## ordered Nb<sub>2</sub>In<sub>0.5</sub>Ga<sub>0.5</sub>C (P-6m2), -1.6% biaxial strain in the (0001) plane
r²SCAN results
lattice parameter a: 3.109 Å
unit-cell edge length c: 14.20 Å
density ρ: 8.106 g/cm3
mean nearest-neighbour (NN) spacing: 2.365 Å
shortest Ga–neighbor distance in the first coordination shell: 2.827 Å
longest Ga bond length in the first coordination shell: 3.109 Å

## ordered In<sub>0.875</sub>Ga<sub>0.125</sub>Te<sub>0.375</sub>Se<sub>0.625</sub> (P3m1), -1.5% biaxial strain in the (0001) plane
HSE06+D3 results
lattice parameter a: 4.043 Å
unit-cell edge length c: 35.30 Å
density ρ: 5.488 g/cm3
mean nearest-neighbour (NN) spacing: 2.681 Å
shortest Ga–neighbor distance in the first coordination shell: 2.554 Å
longest Ga bond length in the first coordination shell: 2.630 Å

## ordered Sn<sub>0.5</sub>Ge<sub>0.5</sub>S<sub>0.5</sub>Te<sub>0.5</sub> (Pm), -3% uniaxial strain along [010]
r²SCAN+rVV10 results
lattice parameter a: 4.808 Å
b: 3.904 Å
unit-cell edge length c: 11.26 Å
density ρ: 5.517 g/cm3
mean nearest-neighbour (NN) spacing: 2.625 Å
shortest Te–neighbor distance in the first coordination shell: 2.718 Å

## ordered LiAuSe<sub>0.5</sub>S<sub>0.5</sub> (C2/m)
HSE results
lattice parameter a: 10.62 Å
density ρ: 5.997 g/cm3
mean nearest-neighbour (NN) spacing: 2.402 Å
∠(a, c) of the conventional cell: 90.16 deg
shortest Li–neighbor distance in the first coordination shell: 2.441 Å
longest Li bond length in the first coordination shell: 3.050 Å

## C<sub>22</sub>H<sub>14</sub>N<sub>2</sub> (P2<sub>1</sub>/c)
HSE06+D3 results
lattice parameter a: 9.566 Å
b: 5.238 Å
unit-cell edge length c: 15.23 Å
density ρ: 1.441 g/cm3
mean nearest-neighbour (NN) spacing: 1.156 Å
∠(a, c) of the conventional cell: 112.4 deg

## Ru<sub>3</sub>PuC (Pm-3m)
GGA-PBEsol results
lattice parameter a: 4.107 Å
density ρ: 13.41 g/cm3
mean nearest-neighbour (NN) spacing: 2.224 Å
lab value: a = 4.136 Å (polycrystal, X-ray diffraction)

## BaSBr (Immm)
HSE results
lattice parameter a: 4.510 Å
b: 6.259 Å
unit-cell edge length c: 15.16 Å
density ρ: 3.870 g/cm3
mean nearest-neighbour (NN) spacing: 2.863 Å

## C<sub>50</sub>H<sub>60</sub>N<sub>4</sub>S<sub>2</sub> (P-1), at 2 GPa
r²SCAN+D3(BJ) results
lattice parameter a: 6.750 Å
b: 7.253 Å
unit-cell edge length c: 19.79 Å
density ρ: 1.395 g/cm3
mean nearest-neighbour (NN) spacing: 1.137 Å
shortest N–neighbor distance in the first coordination shell: 1.157 Å
lab value: C50H60N4S2 (P-1): a = 7.207, b = 7.742, c = 21.258 Å (293 K, X-ray diffraction, on the paper's own axes)

## Pb<sub>3</sub>Ba (R-3m), +2.25% uniaxial strain along [0001]
r²SCAN results
lattice parameter a: 7.354 Å
unit-cell edge length c: 26.69 Å
density ρ: 9.073 g/cm3
mean nearest-neighbour (NN) spacing: 3.383 Å
shortest Ba–neighbor distance in the first coordination shell: 3.677 Å
longest Ba bond length in the first coordination shell: 3.799 Å
lab value: unstrained Pb3Ba (Mg3In type, R-3m): density = 9.62 g/cm³ (single crystal, X-ray density, single-crystal X-ray diffraction); unstrained Pb3Ba (hR9, R-3m): a = 7.287, c = 25.77 Å

## Ru<sub>3</sub>WNbV (P4mm), +0.8% biaxial strain in the (001) plane
r²SCAN results
lattice parameter a: 2.941 Å
unit-cell edge length c: 10.29 Å
density ρ: 11.77 g/cm3
mean nearest-neighbour (NN) spacing: 2.621 Å
shortest Ru–neighbor distance in the first coordination shell: 2.503 Å
longest Ru bond length in the first coordination shell: 2.941 Å

## AlGaInTe<sub>3</sub> (Cm), +1.6% biaxial strain in the (001) plane
HSE06+D3 results
lattice parameter a: 18.42 Å
b: 4.225 Å
unit-cell edge length c: 10.84 Å
density ρ: 4.866 g/cm3
mean nearest-neighbour (NN) spacing: 2.629 Å
shortest Te–neighbor distance in the first coordination shell: 2.633 Å

## Ag<sub>4</sub>Pd<sub>2</sub>Ti (C2/m)
r²SCAN results
lattice parameter a: 9.556 Å
b: 3.726 Å
unit-cell edge length c: 6.466 Å
density ρ: 10.05 g/cm3
mean nearest-neighbour (NN) spacing: 2.716 Å
∠(a, c) of the conventional cell: 96.42 deg

## GeSb<sub>2</sub>Se<sub>4</sub> (I-4m2)
r²SCAN results
lattice parameter a: 5.698 Å
unit-cell edge length c: 11.26 Å
density ρ: 5.742 g/cm3
mean nearest-neighbour (NN) spacing: 2.818 Å

## CuTiB (P-3m1)
r²SCAN results
lattice parameter a: 2.986 Å
unit-cell edge length c: 8.992 Å
density ρ: 5.847 g/cm3
mean nearest-neighbour (NN) spacing: 2.173 Å
minimum nearest-neighbour distance for Cu: 2.466 Å

## Au<sub>2</sub>U (Cmmm), +3% biaxial strain in the (001) plane
GGA-PBEsol results
lattice parameter a: 4.951 Å
b: 8.558 Å
unit-cell edge length c: 2.859 Å
density ρ: 17.32 g/cm3
mean nearest-neighbour (NN) spacing: 2.854 Å
shortest Au–neighbor distance in the first coordination shell: 2.852 Å

## GaAlZnLaGe (P4mm)
r²SCAN results
lattice parameter a: 4.368 Å
unit-cell edge length c: 20.98 Å
density ρ: 6.200 g/cm3
mean nearest-neighbour (NN) spacing: 2.659 Å

## In<sub>2</sub>PdMg<sub>5</sub> (I4/mmm)
r²SCAN results
lattice parameter a: 6.207 Å
unit-cell edge length c: 8.356 Å
density ρ: 4.721 g/cm3
mean nearest-neighbour (NN) spacing: 3.030 Å
shortest Mg–neighbor distance in the first coordination shell: 3.030 Å
longest Mg bond length in the first coordination shell: 3.103 Å

## NiPtCo<sub>4</sub>Fe<sub>4</sub> (Amm2)
GGA-PBEsol results
lattice parameter a: 3.513 Å
b: 3.580 Å
unit-cell edge length c: 17.87 Å
density ρ: 10.54 g/cm3
mean nearest-neighbour (NN) spacing: 2.476 Å
shortest Fe–neighbor distance in the first coordination shell: 2.453 Å

## Sn<sub>3</sub>HfS<sub>4</sub>Se<sub>2</sub>Te<sub>2</sub> (Cm), -0.8% biaxial strain in the (001) plane
r²SCAN+D3(BJ) results
lattice parameter a: 12.53 Å
b: 7.500 Å
unit-cell edge length c: 9.101 Å
density ρ: 5.719 g/cm3
mean nearest-neighbour (NN) spacing: 2.620 Å
shortest Sn–neighbor distance in the first coordination shell: 2.603 Å

## Bi12HfO20 (I23)
r²SCAN results
lattice parameter a: 10.26 Å
density ρ: 9.252 g/cm3
mean nearest-neighbour (NN) spacing: 2.081 Å
shortest Bi–neighbor distance in the first coordination shell: 2.080 Å
longest Bi bond length in the first coordination shell: 2.243 Å

## MnLaOTe<sub>2</sub> (C2/m)
GGA-PBEsol results
lattice parameter a: 12.00 Å
b: 4.053 Å
unit-cell edge length c: 8.992 Å
density ρ: 7.062 g/cm3
mean nearest-neighbour (NN) spacing: 2.447 Å
∠(a, c) of the conventional cell: 90.29 deg

## Ir<sub>3</sub>Ru<sub>3</sub>ZrHf<sub>2</sub>Sc<sub>3</sub> (Imm2), -2.25% biaxial strain in the (010) plane
r²SCAN results
lattice parameter a: 4.466 Å
b: 13.95 Å
unit-cell edge length c: 6.304 Å
density ρ: 12.37 g/cm3
mean nearest-neighbour (NN) spacing: 2.731 Å
shortest Sc–neighbor distance in the first coordination shell: 2.726 Å

## ordered PtS<sub>0.2</sub>Se<sub>0.8</sub>Te (P3m1)
r²SCAN+D3(BJ) results
lattice parameter a: 3.888 Å
unit-cell edge length c: 25.34 Å
density ρ: 9.815 g/cm3
mean nearest-neighbour (NN) spacing: 2.597 Å
shortest Se–neighbor distance in the first coordination shell: 2.547 Å
longest Se bond length in the first coordination shell: 2.580 Å

## Rh<sub>2</sub>USi<sub>2</sub> (Fmmm), +1.5% biaxial strain in the (110) plane
GGA-PBEsol results
lattice parameter a: 5.573 Å
b: 5.699 Å
unit-cell edge length c: 10.13 Å
density ρ: 10.32 g/cm3
mean nearest-neighbour (NN) spacing: 2.515 Å
shortest Si–neighbor distance in the first coordination shell: 2.368 Å